Crystal; Space group; System; expt.; Functional; Remark; Volume per atom [A^3/atom]
tetragonal La2Pt3Pd3; P-4m2, No. 115; biaxial ε∥ = +2%, (100) plane; -; DFT-PBEsol; -; 18.6
rhombohedral Zn2SnGeO6; R3, No. 146; -; -; MACE-MPA-0 (machine-learned potential); -; 11.1
W6Fe6C; Fd-3m; -; volume = 12.56 Å³/atom (diffraction); DFT-PBE; -; 12.5
ZrSi5C3Ge3; P3m1; -; -; DFT-PBE; -; 16.8
hexagonal Nb3Co3GeSi2; P-6, No. 174; -; -; AM05; -; 13.4
monoclinic SiO2; C2/c, No. 15; -; volume = 17.22 Å³/atom (diffraction); rigid-ion Morse (force field); doubtful: it relaxed to a cell whose proportions differ from the given one's by over 8%; 13.3
trigonal TaSiC2; P3m1, No. 156; -; -; DFT-PBE; -; 12.4
orthorhombic MoWN2; Imm2, No. 44; -; -; PET-OMat-S (machine-learned potential); -; 10.3
TaNb3P4; Pmm2; -; -; DFT-PBEsol; -; 15.5
rhombohedral CuAsTe2; R-3m, No. 166; -; -; SevenNet-0 (machine-learned potential); -; 23.4
orthorhombic MnTiO2Br2; Pmm2, No. 25; -; -; rev-vdW-DF2; -; 18.7
rhombohedral Ge3Si3N8; R3, No. 146; -; -; PET-OMat-S (machine-learned potential); -; 10.7
tetragonal LuMnHg2; P4/mmm, No. 123; biaxial ε∥ = +2%, (100) plane; -; MACE-MPA-0 (machine-learned potential); -; 21.6
tetragonal FeAu2Ni; P4/mmm, No. 123; -; -; EAM (force field); -; 14.1
YInAlN3; C2/m; -; -; MACE-MPA-0 (machine-learned potential); -; 12.4
tetragonal Hf2TiSiO8; I-4m2, No. 119; biaxial ε∥ = +1%, (001) plane; -; PET-OMat-S+D3(BJ) (machine-learned potential); -; 11.6
Li2Zn2AlSb; R3m; -; -; vdW-DF; -; 20.4
tetragonal BaSrHf2O6; I-42m, No. 121; -; -; SevenNet-l3i5 (machine-learned potential); -; 14.4
tetragonal RuO2; P4_2/mnm, No. 136; biaxial ε∥ = +2.4%, (001) plane; unstrained RuO2 (P42/mnm): volume = 10.45 Å³/atom (diffraction); GFN1-xTB (tight binding); -; 10.9
orthorhombic CoFe; Pmm2, No. 25; -; CoFe (Pm-3m): volume = 11.66 Å³/atom (diffraction); MACE-MPA-0 (machine-learned potential); -; 11.6
trigonal MoReS4; P-3m1, No. 164; at p = 4 GPa; -; PBE+D3(BJ); -; 16.0
Ti2MoNi; P4/mmm; -; -; DFT-PBEsol; -; 14.2
Ge2SbGaSe5; P3m1; -; -; DFT (LDA); -; 22.1
hexagonal TiReS4; P-6m2, No. 187; -; -; rev-vdW-DF2; -; 18.3